First-principles data

Formula & Symmetry & Case & Functional & Remark & Result & expt. \\
\hline
BeZn5S4Te2 & R3 & - & r2SCAN & - & formation energy -0.8 eV per atom & - \\
Mn₄FePtNi₄ & P4mm & - & HSE06 & - & net magnetic moment 2.3 μB per atom & - \\
Ti₅S₂Se₈ & C2/m & - & r²SCAN+rVV10 & - & formation energy -1.4 eV per atom & - \\
C₄H₈N₂O₄ & C2/m & - & GLLB-SC & doubtful & mean electron effective mass 2.26 electron masses & - \\
MgTa₂O₆ & P4₂/mnm & - & r2SCAN & - & volume 11 Å³ per atom & volume 11.38 Å³/atom (diffraction) \\
Ti₂HfS₄Se₂ & Cm & - & r²SCAN+D3(BJ) & - & shortest distance from Hf to its first shell of neighbours 2.508 Å; longest distance from Hf to its first shell of neighbours 2.654 Å & - \\
In3SiSn4 & Cmmm & - & r2SCAN & - & density 6.832 g/cm³; mean distance to the nearest neighbour 3.175 Å; lattice constant a 4.798 Å; lattice constant b 4.908 Å; lattice constant c 17.49 Å; mean distance from the Si site to its 12 nearest neighbours 3.111 Å & - \\
AuCu₈ & I4/mmm & - & GFN1-xTB (tight binding) & without LO-TO splitting & highest zone-center phonon frequency 141 cm⁻¹ & - \\
Li₇Cu & C2/m & - & HSEsol & doubtful: it includes the strain energy of another functional's geometry & energy relative to the Cmmm structure -4.30 meV/atom & - \\
Na3TaO4 & I-42m & - & PBEsol & - & mean electron effective mass 0.60 electron masses & - \\
C₂H₈MgN₂O₄S₂ & P2₁/c & at 2 GPa & r²SCAN+rVV10 & - & calculated band gap 4.6 eV & - \\
Zr₃InN₂ & P6₃/mmc & at 12 GPa & r2SCAN & - & density of states within about 0.4 eV of the Fermi level 0.444 states/eV per atom & - \\